Simulation summary

GdBO3 (C2/c); r²SCAN; volume 11 Å³/atom; vs lab value: volume = 11.34 Å³/atom (293 K, diffraction)
Sc3AlO6 (R-3); r²SCAN; volume 11 Å³/atom
chalcophanite (ZnMn3O7·3H2O); r2SCAN+U+rVV10; volume 8 Å³/atom; vs lab value: volume = 8.52 Å³/atom (diffraction)
NaFeF3 (Cmcm); r2SCAN+U; net magnetic moment 0.0 μB/atom
TiTaMo (C2/m); r²SCAN; net magnetic moment 0.0 μB/atom
Tc3Rh (P63/mmc); r²SCAN; formation energy -0.2 eV/atom
A15 Mo3Os; OFR2; net magnetic moment 0.0 μB/atom
Sc2Au2Sn (P4/mbm); r²SCAN; volume 20 Å³/atom